Computed values

SbB2P3 (Cmcm) was studied in DFT (PBEsol), where its atomic volume equals 18.8 Å³/atom.

Zr3N (No. 182) was studied in DFT (PBEsol), where its atomic volume equals 17.8 Å³/atom.

Within PET-OMat-S (machine-learned potential), Mo2S3 (No. 11) (-2.4% biaxial strain in the (100) plane) is found to have an atomic volume of 16.1 Å³/atom. In the lab, unstrained Mo2S3 (P21/m) shows a volume of 16.48 Å³/atom (diffraction).

B2 TiCo (Pm-3m) was studied in DFT (PBEsol) (remark: doubtful), where its atomic volume equals 12.6 Å³/atom.

HgMgO2 (No. 156) was studied in PET-OMat-S (machine-learned potential), where its atomic volume equals 15.0 Å³/atom.

Rh2V3Sr8 (No. 115) was studied in DFT (PBE), where its atomic volume equals 34.9 Å³/atom.

Within DFT (PBE), ZrSi5C5Sn (No. 143) is found to have an atomic volume of 12.8 Å³/atom.

BaMn9As5 (P63/mmc) was studied in DFT (PBE), where its atomic volume equals 15.9 Å³/atom.

SiSb2 (No. 205) was studied in rSCAN, where its atomic volume equals 25.1 Å³/atom.

Mg2BaSb2 (No. 164) was studied in rev-vdW-DF2, where its atomic volume equals 33.3 Å³/atom. As measured, it has a volume of 31.92 Å³/atom (diffraction).

Lu3V2Si3 (Cmcm) was studied in DFT (PBE), where its atomic volume equals 18.8 Å³/atom.

Within DFT (PBEsol), LiInO (No. 123) (-2.25% biaxial strain in the (001) plane) is found to have an atomic volume of 12.7 Å³/atom.

β-TeO3 (at 15 GPa) was studied in WC, where its atomic volume equals 10.3 Å³/atom. In experiments on TeO3 (R-3c) at ambient pressure, the volume is 11.35 Å³/atom (diffraction).

V2NaO4 (No. 59) was studied in PBE+U, where its atomic volume equals 12.7 Å³/atom. Experiment gives V2NaO4 (C2/c) a volume of 11.58 Å³/atom (293 K, diffraction).

Ga3In4P2As5 (No. 160) was studied in DFT (PBE), where its atomic volume equals 26.2 Å³/atom.

Al3BN4 (No. 215) was studied in DFT (PBE), where its atomic volume equals 9.4 Å³/atom.

Within PET-OMAD-S (machine-learned potential), Ge3N4 (I-43d) (+0.75% biaxial strain in the (111) plane) is found to have an atomic volume of 11.4 Å³/atom.

KYF4 (R-3m) was studied in DFT (PBE), where its atomic volume equals 16.5 Å³/atom. When KYF4 (P32) is measured, the volume is 16.39 Å³/atom (293 K, diffraction).

Within PBE+D3(BJ), VSe2 (No. 164) (remark: not the ground state) is found to have an atomic volume of 18.8 Å³/atom.

NiFeP2Br2 (No. 6) (at 3 GPa) was studied in DFT (PBEsol), where its atomic volume equals 16.1 Å³/atom.

Within DFT (PBE), YInN2 (P4/nmm) (+0.8% uniaxial strain along [110]) is found to have an atomic volume of 14.0 Å³/atom.

Within DFT (r2SCAN), Sn2ZnMgO6 (No. 146) (at 6 GPa) is found to have an atomic volume of 11.0 Å³/atom.

Mg2SnTiO6 (Pmm2) was studied in DFT (LDA), where its atomic volume equals 12.5 Å³/atom.

Within rev-vdW-DF2, Ge2InSbSe5 (No. 160) is found to have an atomic volume of 25.3 Å³/atom.